First-principles data

[PBEsol] Nb₄O₅ (P4₂/nmc): volume = 11.7 Å³/atom [observed: volume 11.83 Å³/atom (diffraction)]
[r2SCAN+rVV10] BiIn₄Te₃ (I4/mmm), wavelength: 633, thickness: 10: yellowness b* = -7, chroma C* = 7, share of sunlight that a flat surface absorbs = 40 %, transmittance of daylight through a film 10 nm thick = 20 %, width of the hyperbolic range of photon energy = 0.00 eV, contrast of the reflectance between polarisations at 633 nm = 1 points